We ran PBEsol0 on GaSi2VO8 [I-4m2] and found that its calculated E_gap is 3.3 eV.
When cubic Co3O4 (-2.25% biaxial strain in the (111) plane) is calculated with SevenNet-l3i5 (machine-learned potential) (remark: not the ground state), the cell volume per atom is 10 Å³ per atom. In the lab, unstrained Co3O4 (Fd-3m) shows a volume of 9.43 Å³/atom (301 K, diffraction).
When RbKMnF4 [I4mm] is calculated with GGA-PBE, the cell volume per atom is 18 Å³ per atom.
We ran GGA-PBEsol on HfZr2O6 [C2] (+2.4% uniaxial strain along [100], other dimensions held) (remark: doubtful) and found that its harmonic mean of the directional hole effective masses is 2.123 m0.
When Y6ScGaN8 [C2/m] (+0.5% uniaxial strain along [001]) is calculated with GGA-PBE, the harmonic mean of the directional hole effective masses is 0.416 m0, the strain energy per atom is 0.227 meV atom⁻¹ and the uniaxial stress (+ tensile, − compressive) is 1.149 GPa.
We ran GGA-PBEsol on BaSrZr2O6 [P4/mmm] (+2% biaxial strain in the (001) plane) and found that its calculated direct gap Eg,dir is 3.311 eV.
We ran PW91 on WMoZn12 [R-3m] (-4.5% biaxial strain in the (0001) plane) and found that its magnetic moment per atom is 0.0 μB/atom.
We ran HSEsol on Hf2SSe3 [P3m1] and found that its calculated direct gap Eg,dir is 1.955 eV. As measured, Hf2SSe3 (alloy, P-3m1) has a band gap of 1.35 eV (300 K, optical absorption edge).
When a free-standing 2D crystal of MoReS2Se2 (+0.75% biaxial strain in its plane) is calculated with PBE+SOC, the calculated E_gap is 0.0 eV.
We ran GGA-PBE on cubic perovskite SrCoO3 (+2% biaxial strain in the (111) plane) and found that its magnetic moment per atom is 0.5 μB/atom. In the lab, SrCoO3 (Pm-3m) shows a net moment of 0.5 μB/atom (on a bulk sample).
When monoclinic WO3 [P21/c] (+0.8% biaxial strain in the (001) plane) is calculated with GGA-PBEsol, the longest center-to-vertex distance in the W coordination polyhedron is 2.057 Å and the ε⊥ (normal to the (001) plane) is -0.464 %.
We ran GGA-PBE on HfMnIr2B2 [P-62m] and found that its lattice constant a is 8.715 Å and its lattice parameter c is 3.276 Å.
When NbWMo2 [Pm] (-1.5% biaxial strain in the (001) plane) is calculated with GGA-PBE, the density of states within about 0.2 eV of the Fermi energy is 0.442 states/eV per atom, the strain energy per atom is 8.953 meV atom⁻¹ and the mean in-plane stress σ∥ (positive = tensile) is -5.693 GPa.
We ran GGA-PBEsol on CaPbZrHfO6 [I-4] (remark: doubtful) and found that its electron effective mass m* is 0.45 m0.
We ran LAK on NiRu2Co [P-6m2] (on the lattice of MoRu2Co) and found that its magnetic moment per atom is 1.4 μB/atom.
When CdZn3O4 [Cm] is calculated with GGA-PBE, the electron effective mass m* is 0.08 m0.
When TaNbC2 [R-3m] (+1.5% uniaxial strain along [0001]) is calculated with GGA-PBEsol, the cell volume per atom is 11 Å³ per atom.
We ran PET-OMat-S (machine-learned potential) on AuCu2Sn3 [P-3m1] and found that its elastic modulus C44 is 30.93 GPa, its νH is 0.349, its longitudinal sound speed in the polycrystalline material is 3.464 km s⁻¹, its polycrystalline shear wave velocity is 1.669 km s⁻¹ and its elastic-constant Debye temperature TD is 203.1 K.
When AlInN2 [Cmmm] is calculated with GGA-PBEsol, the volumetric mass density is 6.697 g/cm³, the mean nearest-neighbour distance is 2.113 Å, the lattice constant a is 6.163 Å, the lattice parameter b is 12.36 Å, the lattice parameter c is 4.423 Å and the Al-site bond length averaged over the 6 nearest neighbours is 2.131 Å.
We ran GGA-PBEsol on PtFe [Pm-3m] (remark: not the ground state) and found that its E_f is 0.0 eV atom⁻¹. In experiments on PtFe (P4/mmm), the formation enthalpy is -45.9 kJ/mol, or -0.238 eV per atom (give or take 0.02).
When A15 Mo3Ga is calculated with PET-OMat-S (machine-learned potential), the cell volume per atom is 15 Å³ per atom. In the lab, Mo3Ga (Pm-3n) shows a volume of 15.06 Å³/atom (65 K, diffraction).
When ScZnInO4 [R3m] (-0.8% uniaxial strain along [11-20]) is calculated with SevenNet-l3i5+D3(BJ) (machine-learned potential), the strain energy per atom is 0.340 meV atom⁻¹ and the uniaxial stress (+ tensile, − compressive) is -1.067 GPa.
We ran PET-MAD-S 1.6 (machine-learned potential) on Pb2SnCd2S5 [R3m] and found that its bulk modulus B0 is 63 GPa.
When W3MoO12 [I4mm] (+1.6% uniaxial strain along [001]) is calculated with GGA-PBEsol, the cell volume per atom is 14 Å³ per atom.